crystal  space group  theory  remark  formation energy [eV/atom]  measured
ScWF6 (scandium tungsten fluoride)  Fm-3m  DFT-LDA  -  -3.01  -
BeS (beryllium sulfide)  P42/mnm  rVV10  -  -1.16  BeS (F-43m): formation enthalpy -233 kJ/mol, or -1.21 eV/atom (298 K, thermochemical tables)
YSc3S8 (yttrium scandium sulfide)  P1  vdW-DF-C09  doubtful: it includes the strain energy of another functional's geometry  -2.00  -
Ba2CaSnTe4 (barium calcium tin telluride)  P2/m  GGA-PBEsol  -  -1.34  -
LaAgAu3In intermetallic  R3m  GGA-PBEsol  -  -0.46  -
ordered Hg0.75Zn0.25Se  I-42m  GAM  -  -0.18  -
ordered AlAs0.25Sb0.75  R3m  r²SCAN  -  -0.33  -
Ti2NbIn  P4/mmm  r²SCAN+D3(BJ)-ATM  -  -0.21  -
NbAu2 intermetallic  P6/mmm  PET-OMAD-S (machine-learned potential)  -  -0.20  -
ordered Sc3Pt2Al0.5Ga0.5  C2/m  HSE  -  -1.17  -
FePt2 intermetallic  Immm  SCAN  doubtful: it includes the strain energy of another functional's geometry  -0.35  -
Cd2Hg2ZnS5  I-4m2  r²SCAN  -  -0.61  -